Calculated properties

crystal & space group & system & method & remark & result & experimental value \\
\hline
trigonal Sn2SSe3 & P-3m1, no. 164 & +1% biaxial strain in the (0001) plane & PBE+D3 & - & electron band mass 0.31 mₑ & - \\
zincblende MgTe & - & - & PBE & - & mean atomic volume 35.2 Å³ per atom & MgTe (P63mc): volume 33.00 Å³/atom (diffraction) \\
B3 AlSb & - & +3% biaxial strain in the (001) plane, other dimensions held & LDA & doubtful & low-frequency dielectric constant 14.2 & unstrained AlSb (F-43m): static permittivity 11 (300 K) \\
CoAgCu2 & R-3m & - & EAM (force field) & - & lowest q = 0 optical phonon frequency ν_opt (minus sign if imaginary) 52.28 cm^-1 & - \\
monoclinic Rb2AuCuO2 & C2/m, no. 12 & - & PBEsol & - & Debye temperature ΘD from the average sound velocity 138.6 K & - \\
tetragonal TaNbV2O10 & P4, no. 75 & +3.38% shear strain between [100] and [001] & PBEsol & - & energy difference ΔE with respect to the unstrained lattice 1.875 meV/atom; shear stress 1.340 GPa & - \\
rhombohedral Fe2Pt3 & R-3m, no. 166 & spins ferromagnetic & LDA & - & ρ 17.91 g cm⁻³ & - \\
Zr8C3N5 & Cm & - & RPBE & doubtful: it includes the strain energy of another functional's geometry & ΔEf -1.35 eV atom⁻¹ & - \\
orthorhombic WMo & Cmmm, no. 65 & - & PW91 & - & mean atomic volume 16.0 Å³ per atom & - \\
orthorhombic Al2SnO5 & Cmcm, no. 63 & - & PBE & doubtful: it includes the strain energy of another functional's geometry & ΔEf -2.32 eV atom⁻¹ & - \\
hexagonal Sc2O2S & P63/mmc, no. 194 & - & PET-OMAD-S (machine-learned potential) & - & mean atomic volume 13.2 Å³ per atom & volume 13.43 Å³/atom (diffraction) \\
trigonal Ti3Nb3Al2C4 & P3m1, no. 156 & - & PET-OMAD-S (machine-learned potential) & - & mean atomic volume 12.8 Å³ per atom & - \\
CsI & Pm-3m & on the lattice of TlI & PBE & - & isotropic Poisson ratio (VRH) 0.295; longitudinal sound velocity vl (polycrystalline) 3.090 km/s; transverse sound velocity vt of the polycrystalline aggregate 1.665 km/s; Debye temperature ΘD from the average sound velocity 162.9 K & unstrained CsI (CsCl structure, Pm-3m): longitudinal speed of sound 2.212 km/s (polycrystal, derived from elastic constants and density, VRH average), transverse speed of sound 1.267 km/s (polycrystal, derived from elastic constants and density, VRH average); unstrained CsI (CsCl type, Pm-3m): Poisson's ratio 0.26, Debye temperature 116.4 K (286 K, from elastic constants, Hill average from single-crystal constants, ultrasonic pulse) \\
monoclinic Ti4Nb4Si5Ge3 & Pm, no. 6 & -1.5% uniaxial strain along [100] & PBEsol & - & DOS within ~0.4 eV of EF 0.550 states/eV per atom; energy difference ΔE with respect to the unstrained lattice 0.849 meV/atom; σ_uniaxial (tensile > 0) -1.261 GPa & - \\
trigonal Cs2ZrWCl6 & P-3m1, no. 164 & - & PBE & - & computed band gap Eg 0.32 eV & - \\
rhombohedral Sc2LaAlO6 & R3, no. 146 & - & MACE-MPA-0 (machine-learned potential) & without LO-TO splitting & top zone-centre optical mode 653 cm^-1 & - \\
BaSrHf2O6 & I-42m & -2% biaxial strain in the (110) plane & PET-OMAD-S (machine-learned potential) & - & mean atomic volume 13.5 Å³ per atom & - \\
WTiO4 & Cmmm & -1% uniaxial strain along [100] & PBE & - & largest Ti–ligand distance in the first coordination shell 2.023 Å; mean transverse strain ε_trans 0.199 % & - \\
orthorhombic-I HfO2 & Pbca, no. 61 & +0.8% biaxial strain in the (001) plane & CHGNet 0.3.0 (machine-learned potential) & - & mean atomic volume 11.8 Å³ per atom & unstrained HfO2 (Pbca): volume 11.04 Å³/atom (diffraction) \\
hexagonal Na6SbBi & P-6m2, no. 187 & +1% uniaxial strain along [1-100], other dimensions held & r2SCAN & - & energy difference ΔE with respect to the unstrained lattice 0.393 meV/atom; σ_uniaxial (tensile > 0) 0.416 GPa & - \\
hexagonal LiAgB2 & P-6m2, no. 187 & at 6 GPa & PBE & - & mean atomic volume 11.0 Å³ per atom & - \\
cubic KSrWNbO6 & F-43m, no. 216 & - & r2SCAN & - & DOS within ~0.2 eV of EF 0.235 states/eV per atom & - \\
trigonal WMo3S3Se5 & P3m1, no. 156 & - & PBE+D3(BJ) & - & lattice parameter a 3.227 Å; c-axis lattice parameter 24.98 Å; ρ 7.098 g cm⁻³; ⟨dNN⟩ 2.466 Å; shortest S nearest-neighbour distance 2.408 Å; largest S–ligand distance in the first coordination shell 2.416 Å & - \\
tetragonal SnO2 & P42/nmc, no. 137 & - & SCAN & - & electron band mass 0.18 mₑ & SnO2 (P42/mnm): electron mass 0.3 m_e (density-of-states) \\